Simulation summary

| formula | space group | system | functional | remark | result | measured |
|---|---|---|---|---|---|---|
| ZrHfSe4 | - | ultrathin sheet, both in-plane lattice constants changed by +0.8% | PBE | - | energy relative to the unstrained cell 1.130 meV/atom; mean in-plane stress, positive in tension 0.620 N/m | - |
| wurtzite CdSe | P6_3mc | (0001) in-plane biaxial strain of +0.75% | PBE | - | lowest optical phonon at the zone centre (negative if imaginary) 35.00 cm⁻¹ | - |
| hexagonal MoVS2Te2 | P-6m2 | lattice fixed to that of WMoS2Te2 | PBE | - | density of states within about 0.2 eV of the Fermi level 0.540 states/eV per atom; spin polarisation near the Fermi level -41.83 %; largest spin moment on one atom 0.808 μB | - |
| FePS3 | C2/m | - | r2SCAN+rVV10 | not the ground state | volume 19.3 Å³/atom | volume = 19.57 Å³/atom (diffraction) |
| trigonal C3Si5 | P3m1 | - | PET-OMat-S (machine-learned potential) | - | formation energy 0.56 eV/atom | - |
| rhombohedral MgHg4SeTe4 | R3m | - | PET-OMAD-S (machine-learned potential) | without LO-TO splitting | highest zone-center phonon 251 cm-1 | - |
| orthorhombic ZnNiV | Imm2 | - | PET-OMat-S (machine-learned potential) | without LO-TO splitting | highest zone-center phonon 275 cm-1 | - |
| hexagonal NaRb5Se3 | P-62m | - | PBEsol | doubtful: it includes the strain energy of another functional's geometry | formation energy -0.90 eV/atom | - |
| monoclinic Ti3ZrO8 | Cm | (010) in-plane biaxial strain of +3% | SevenNet-0+D3(BJ) (machine-learned potential) | - | volume 12.8 Å³/atom | - |
| tetragonal Ni3Mn | P4/mmm | -1.6% strain applied along the [001] axis | PBE | - | lattice constant a 2.529 Å; lattice constant c 6.972 Å; density 8.605 g/cm³; mean distance to the nearest neighbour 2.492 Å; shortest distance from Ni to its first shell of neighbours 2.487 Å; longest distance from Ni to its first shell of neighbours 2.529 Å | - |
| hexagonal AuInTe | P6_3/mmc | - | PBEsol | doubtful | lattice constant a 4.738 Å; lattice constant c 8.101 Å | - |
| orthorhombic TiZrW2N4 | Pmm2 | - | PET-OMat-S (machine-learned potential) | without LO-TO splitting | highest zone-center phonon 620 cm-1 | - |